DFT results

alpha-Hg3S2Cl2, Se substitutional on S, 1 in 8 by GGA-PBE => calculated largest gap near EF 1.923 eV, calculated highest occupied to lowest unoccupied eigenvalue gap 1.923 eV [experimental value: undoped Hg3S2Cl2 (I213): optical gap = 3.2 eV]
PbCdSeTe (space group R3m, #160), under -0.5% of biaxial strain in the (0001) plane by PBE0@PBE => calculated largest gap near EF 1.062 eV, calculated highest occupied to lowest unoccupied eigenvalue gap 1.062 eV
rock-salt rubidium fluoride, neutral missing F atom, 32-atom cell by r2SCAN+rVV10 => calculated largest gap near EF 4.935 eV, calculated highest occupied to lowest unoccupied eigenvalue gap 0.478 eV [experimental value: undoped RbF (cubic NaCl, Fm-3m): band gap = 10.0 eV]
vacancy-ordered double perovskite Cs2SnBr6 (space group Fm-3m) by HSE => calculated largest gap near EF 2.446 eV, calculated highest occupied to lowest unoccupied eigenvalue gap 2.418 eV
ordered W0.5Mo0.5S0.5Se1.5 (space group P3m1, #156), neutral W-on-Mo antisite, 24-atom cell by LDA => calculated largest gap near EF 0.662 eV, calculated highest occupied to lowest unoccupied eigenvalue gap 0.662 eV
T2-MgAl2C2 (space group P-3m1) by LDA => calculated largest gap near EF 1.726 eV, calculated highest occupied to lowest unoccupied eigenvalue gap 1.726 eV
ε-indium monoselenide (space group P-6m2, #187), Bi substitutional on Se (site 1 of 2), 6.25% Bi by HSEsol => calculated largest gap near EF 0.508 eV, calculated highest occupied to lowest unoccupied eigenvalue gap 0.000 eV [experimental value: undoped InSe (P-6m2): band gap = 1.31 eV (4 K, near-band-edge photoluminescence peak)]
InGa3O6 (space group Cm), N substituting for O (site 1 of 6), 5.56% N by HSE06@PBE => calculated largest gap near EF 2.861 eV, calculated highest occupied to lowest unoccupied eigenvalue gap 2.861 eV, total magnetic moment per cell 1 Bohr magnetons, max. atomic spin moment ms 0.299 Bohr magnetons [experimental value: (In0.25Ga0.75)2O3 (alloy): band gap = 4.55 eV (PLD film)]
ordered In0.5Ga0.5P (space group P3m1, #156), neutral missing In atom, 36-atom cell by PBEsol+D3(BJ) => calculated largest gap near EF 0.545 eV, calculated highest occupied to lowest unoccupied eigenvalue gap 0.000 eV [experimental value: In0.5Ga0.5P (phase not stated): band gap = 1.83 eV (p-type layer in tandem cell)]
zinc metasilicate (space group Cm, #8), neutral missing Si atom (5-fold site), 30-atom cell by r²SCAN => calculated largest gap near EF 2.437 eV, calculated highest occupied to lowest unoccupied eigenvalue gap 0.000 eV
Cd6MgSeTe6 (space group Cm), In substituting for Cd (site 4 of 6), 8.33% In by GGA-PBEsol => calculated largest gap near EF 0.356 eV, calculated highest occupied to lowest unoccupied eigenvalue gap 0.000 eV
AlBN2 (space group P-4m2, #115), neutral missing N atom, under -1.2% of biaxial strain in the (001) plane, 64-atom cell by GGA-PBE => calculated largest gap near EF 2.016 eV, calculated highest occupied to lowest unoccupied eigenvalue gap 0.338 eV
Sc4GeTe7 (space group P-3m1, #164), I substitutional on Te (site 4 of 4), 1 in 21 by HSE => calculated largest gap near EF 0.851 eV, calculated highest occupied to lowest unoccupied eigenvalue gap 0.000 eV
TiSnS2Se2 (space group P3m1) by HSE => calculated largest gap near EF 0.874 eV, calculated highest occupied to lowest unoccupied eigenvalue gap 0.874 eV
ordered Ge0.4Si0.6 (space group P-1, #2), Sb substitutional on Ge (next to 2 Ge and 2 Si), 1 in 16 by LDA (remark: doubtful: the k-points may have missed a band edge, or a crossing of bands) => calculated largest gap near EF 0.498 eV
GaBAs2 (space group R3m) by PBE0@PBE => calculated largest gap near EF 1.465 eV, calculated highest occupied to lowest unoccupied eigenvalue gap 1.465 eV
MgZnSe2 (space group P63mc), Cu substituting for Zn, 12.5% Cu by HSE (remark: doubtful: the run may have ended in a false, metastable or unconverged electronic or spin state) => calculated largest gap near EF 2.229 eV, calculated highest occupied to lowest unoccupied eigenvalue gap 0.000 eV, total magnetic moment per cell 0.000 Bohr magnetons, max. atomic spin moment ms 0.000 Bohr magnetons
ordered Ge0.375Si0.625 (space group P1, #1), P substitutional on Si (site 5 of 5), 1 in 20 by vdW-DF => calculated largest gap near EF 0.278 eV, calculated highest occupied to lowest unoccupied eigenvalue gap 0.000 eV
W2S3Se (space group P3m1) by LDA => calculated largest gap near EF 0.752 eV, calculated highest occupied to lowest unoccupied eigenvalue gap 0.752 eV
Sn3S2Se4, Bi substituting for Sn (next to 3 S and 3 Se) in a sheet, 1 in 9 by GGA-PBE => calculated largest gap near EF 0.921 eV, calculated highest occupied to lowest unoccupied eigenvalue gap 0.000 eV
Hf3SSe5 (space group P3m1, #156) by HSEsol => calculated largest gap near EF 0.896 eV, calculated highest occupied to lowest unoccupied eigenvalue gap 0.896 eV
BZO (space group I4/mcm, #140), Sc substitutional on Zr, 1 in 6 by r²SCAN (remark: doubtful: the moment doesn't fit the electron count, so bands are partly filled on this k-mesh) => calculated largest gap near EF 3.691 eV, calculated highest occupied to lowest unoccupied eigenvalue gap 0.000 eV [experimental value: undoped BaZrO3 (perovskite, Pm-3m): band gap = 5.0 eV (powder, optical spectroscopy)]
SnBiSbTe4, neutral Bi-on-Sb antisite in a sheet, 28-atom cell by HSEsol => calculated largest gap near EF 1.036 eV, calculated highest occupied to lowest unoccupied eigenvalue gap 1.036 eV
ordered Ge2.5Si0.5N4 (space group I-4, #82) by HSE => calculated largest gap near EF 3.829 eV, calculated highest occupied to lowest unoccupied eigenvalue gap 3.829 eV
ordered Hf0.5Zr0.5O2 (space group P-4m2, #115), Bi substitutional on Hf, 12.5% Bi by GGA-PBEsol => calculated largest gap near EF 2.949 eV, calculated highest occupied to lowest unoccupied eigenvalue gap 0.088 eV
ordered Mg0.5Zn0.5O (space group Pmn21, #31) by r²SCAN => calculated largest gap near EF 2.286 eV, calculated highest occupied to lowest unoccupied eigenvalue gap 2.286 eV [experimental value: Mg0.5Zn0.5O (alloy): band gap = 4.5 eV (film, metastable solid solution)]
Bi2Sb2SeTe5, sheet by PBE0@PBE => calculated largest gap near EF 1.577 eV, calculated highest occupied to lowest unoccupied eigenvalue gap 1.577 eV
21R-silicon carbide, Al substitutional on Si (site 7 of 7), 14.3% Al by r²SCAN => calculated largest gap near EF 1.353 eV, calculated highest occupied to lowest unoccupied eigenvalue gap 0.000 eV [experimental value: undoped SiC (21R, R3m): band gap = 2.86 eV (exciton energy gap, at 4.2 or 6 K)]
Ge3Si7 (space group P1), Bi substituting for Ge (site 3 of 3), 1 in 9 by r²SCAN (remark: doubtful: the k-points may have missed a band edge, or a crossing of bands) => calculated largest gap near EF 0.562 eV, calculated highest occupied to lowest unoccupied eigenvalue gap 0.000 eV [experimental value: Si0.7Ge0.3 (alloy, amorphous): optical gap = 1.55 eV (film, hydrogenated (a-Si1-xGex:H), glow discharge)]
chalcopyrite magnesium silicon nitride (space group I-42d, #122), Al substitutional on Si, 12.5% Al by HSE => calculated largest gap near EF 4.425 eV, calculated highest occupied to lowest unoccupied eigenvalue gap 0.142 eV, max. atomic spin moment ms 0.105 Bohr magnetons [experimental value: undoped MgSiN2 (Pna21): band gap = 5.6 eV (X-ray emission and absorption)]
hexagonal cadmium sulphide, Ag substitutional on Cd, 1 in 18 by r²SCAN (remark: doubtful: the moment doesn't fit the electron count, so bands are partly filled on this k-mesh) => calculated largest gap near EF 1.427 eV, calculated highest occupied to lowest unoccupied eigenvalue gap 0.000 eV [experimental value: undoped CdS (P63mc): band gap = 2.4 eV (bulk)]
WMoSe2Te2 (space group P3m1) by PBE0@PBE => calculated largest gap near EF 1.788 eV, calculated highest occupied to lowest unoccupied eigenvalue gap 1.788 eV